Calculated properties

Formula, Space group, System, Method, Remark, Result, experiment
Na2La2Ag(BO3)3, Ima2, -, DFT-r2SCAN, -, OER overpotential 0.60 V; ΔG(OH* → O*) 1.83 eV; free energy of adsorption ΔG_ads of OH 1.72 eV; absolute difference between 1.6 eV and the free energy change of the OH-to-O step 0.23 eV, -
Ca4LaV3O13, "P21/m, monoclinic", -, r2SCAN+U, -, volume 13.9 Å³ per atom, -
Cu4GeS2F4, P4/mnc, -, r2SCAN+rVV10, -, magnetization M 0.00 μ_B/atom, -
Hf2Ta2PdSe, "P4/nmm, tetragonal", -, rev-vdW-DF2, -, volume 19.0 Å³ per atom, -
La4O4TeS, "P-3m1, trigonal", -, DFT-HSE06, -, calculated direct gap E_g^dir 2.09 eV; calculated E_g^SOC 1.73 eV; crystallographic density D_x 6.16 g cm⁻³; E_hull (compound itself excluded from the hull) 57 meV/atom, -
Ag2CdSiS4, "I-4, tetragonal", -, r2SCAN+rVV10, -, formation energy -0.56 eV per atom, -
Mg7Co2O9, "Cmmm, orthorhombic", -, DFT-HSE06, -, formation energy -2.51 eV per atom, -
delafossite AgRhO2, -, (01-12) face, DFT-r2SCAN, "on (01−12), with the saddle 0.13 eV below the gas", r2SCAN activation energy for H2 dissociation from the gas phase 0 eV, -
Zr8O2N3, "C2/m, monoclinic", (001) face, DFT-r2SCAN, -, surface formation energy 1.81 J m⁻², -
Rh15(B6AsO18)(BO3)10, "R-3, rhombohedral", -, B3LYP, -, magnetization M 0.00 μ_B/atom, -
KTaTe2, "P63/mmc, hexagonal", -, r2SCAN+rVV10, -, calculated E_g 0.80 eV, -
GaAlO3, "R-3, rhombohedral", -, DFT-HSE06, -, calculated direct gap E_g^dir 6.17 eV; calculated E_g^SOC 6.04 eV, "GaAlO3 (alloy, R-3c): band gap = 6.45 eV (film, XPS energy-loss onset)"
Mn2AuTe6, "Pnnm, orthorhombic", -, DFT-r2SCAN, the magnetic order is undecided, magnetization M 1.00 μ_B/atom, -
Mg63Zn8GeN48, P3, -, DFT-r2SCAN, -, crystallographic density D_x 3.12 g cm⁻³; E_hull (compound itself excluded from the hull) 68 meV/atom; cohesive energy 3.71 eV per atom, -
WGaB, "Cmcm, orthorhombic", -, DFT-r2SCAN, -, crystallographic density D_x 12.62 g cm⁻³; E_hull (compound itself excluded from the hull) 116 meV/atom; cohesive energy 5.81 eV per atom; DOS at the Fermi level 0.19 per eV per atom, -
Cu14Hg6CdIn13BS35, "P1, triclinic", -, r2SCANh, -, magnetization M 0.00 μ_B/atom, -
Pt2Al, "Pnma, orthorhombic", (001) face, DFT-r2SCAN, -, surface formation energy 1.79 J m⁻², -
thorium monosilicide, "I41/amd, tetragonal", -, revTPSS, -, formation energy -0.76 eV per atom, ThSi (Pnma): formation enthalpy = -126 kJ/mol (298 K)
Ca3Y2SiS4, C2/m, -, DFT-r2SCAN, -, magnetization M 0.00 μ_B/atom, -
neodymium oxyorthosilicate, "C2/c, monoclinic", -, DFT-r2SCAN, 4f moments left out, magnetization M 0.00 μ_B/atom, -
In7SiCAs7S32, P1, (-111) surface, r2SCAN+rVV10, may be polar, surface formation energy 0.39 J m⁻², -
Ti7RuRh5Hg2, "I4mm, tetragonal", -, DFT-r2SCAN, the magnetic order is undecided, largest site-resolved magnetic moment 0.83 μ_B; saturation magnetic polarisation J_s 0.04 T; Fermi-level spin polarization magnitude 0.00 %; energetic preference for ferromagnetism over the lowest-lying alternative ordering -6 meV per magnetic atom, -
Sc3RuBr4, "I4/m, tetragonal", (100) face, r2SCAN+rVV10, -, surface formation energy 0.13 J m⁻², -
Sr12Ga4Al10O32Te, "I-4, tetragonal", Na_Sr center, "the study of a defect (r2SCAN, against HSE06's band edges, with one trapped carrier's self-interaction removed)", -, impurity formation energy for a Fermi level at the center of the band gap 0.29 eV, -
Ca2BN2H, "Pnma, orthorhombic", -, an estimate of Ce³⁺'s light (PBEsol ΔSCF and a learned potential's force constants), -, estimated ΔE_Stokes(Ce³⁺) 0.44 eV; estimated FWHM of each of the two Ce³⁺ emission bands at 300 K 317 meV, -
LiLa3CdO6, "R-3c, rhombohedral", elements: metals, r2SCAN0, -, formation energy E_f of the most favorable swap defect between two different elements 1.01 eV, -
BaHf(BO3)2, "R-3, rhombohedral", -, r2SCAN+rVV10, -, crystallographic density D_x 5.61 g cm⁻³; E_hull (compound itself excluded from the hull) -20 meV/atom; cohesive energy 7.09 eV per atom, -
Li2CaZrF8, "I-4, tetragonal", -, "a hybrid's calculation of manganese's light (HSE06 ΔSCF on r2SCAN+U's structure, scaled to measurement)", -, emission energy E_em of Mn²⁺ 2.56 eV, -
Zn3BeO4, "Pmn21, orthorhombic", -, r2SCAN+rVV10, -, magnetization M 0.00 μ_B/atom, -
Y6In2O, Fm-3m, -, DFT-r2SCAN, the magnetic order is undecided, largest site-resolved magnetic moment 0.18 μ_B; saturation magnetic polarisation J_s 0.18 T; Fermi-level spin polarization magnitude 62 %; energetic preference for ferromagnetism over the lowest-lying alternative ordering 1 meV per magnetic atom, -
PdAlTe2, I-42d, (213) surface, r2SCAN+rVV10, -, surface formation energy 0.25 J m⁻², -
GdCuHg7Cd3Te4Se8, P1, (010) surface, r2SCAN+rVV10, -, surface formation energy 0.29 J m⁻², -